Simulation summary

| Compound | Symmetry | System | Method | Remark | Result | measured |
|---|---|---|---|---|---|---|
| SnVTa$_2$Se$_8$ | P3m1, no. 156 | - | optB88-vdW | - | density of states within about 0.4 eV of the Fermi level 0.497 states/eV per atom; spin polarisation near the Fermi level 33.81 %; largest spin moment on one atom 1.390 μB | - |
| GeSi$_{10}$C$_5$ | P3m1, no. 156 | at 8 GPa | r²SCAN | - | density of states within about 0.4 eV of the Fermi level 0.229 states/eV per atom | - |
| Pb$_4$Ge$_7$C$_5$ | Pm, no. 6 | at 5 GPa | HSE06 | - | density of states within about 0.4 eV of the Fermi level 0.192 states/eV per atom | - |
| In3Al2GaN5Sb | Cm | on the lattice of In3Al2GaN5As | r²SCAN | doubtful | density of states within about 0.4 eV of the Fermi level 0.174 states/eV per atom | - |
| ordered LaZnAl$_{0.75}$In$_{0.25}$ | Pm, no. 6 | -2.25% uniaxial strain along [100], other dimensions held | HSE06 | - | density of states within about 0.4 eV of the Fermi level 0.430 states/eV per atom; energy relative to the unstrained cell 4.207 meV/atom; uniaxial stress, positive in tension -2.618 GPa | - |
| TaNbWMo | P4/nmm | - | LDA | - | density of states within about 0.4 eV of the Fermi level 0.735 states/eV per atom | - |
| VWO$_4$ | I4$_1$md, no. 109 | +3% uniaxial strain along [100] | GGA-PBEsol | - | density of states within about 0.4 eV of the Fermi level 0.410 states/eV per atom; energy relative to the unstrained cell 11.47 meV/atom; uniaxial stress, positive in tension 12.50 GPa | - |
| V2Ti3Si4 | P21/c | +1.5% biaxial strain in the (001) plane, other dimensions held | r²SCAN | - | density of states within about 0.4 eV of the Fermi level 0.508 states/eV per atom; energy relative to the unstrained cell 7.659 meV/atom; mean in-plane stress, positive in tension 5.638 GPa | - |
| WNb$_2$TaC$_4$ | R$\bar{3}$m, no. 166 | R-3m order with 20% unlike pairs | r²SCAN+D3(BJ) | - | density of states within about 0.4 eV of the Fermi level 0.359 states/eV per atom; energy relative to the R3m order with 20% unlike pairs 2.470 meV/atom | - |
| Pt$_3$SnZrSe$_{10}$ | P3m1, no. 156 | +0.8% biaxial strain in the (0001) plane | rVV10 | - | density of states within about 0.4 eV of the Fermi level 0.237 states/eV per atom; energy relative to the unstrained cell 1.309 meV/atom; mean in-plane stress, positive in tension 1.097 GPa | - |
| Ni$_3$Y | R$\bar{3}$m, no. 166 | - | r²SCAN | - | density of states within about 0.4 eV of the Fermi level 0.809 states/eV per atom; spin polarisation near the Fermi level -31.84 %; largest spin moment on one atom 0.347 μB | ordered moment 0.057 μB (for Ni, neutron diffraction) |
| La$_6$SbBi$_5$ | C2/m, no. 12 | +1.5% uniaxial strain along [100] | r²SCAN | - | density of states within about 0.4 eV of the Fermi level 0.120 states/eV per atom; energy relative to the unstrained cell 1.574 meV/atom; uniaxial stress, positive in tension 0.931 GPa | - |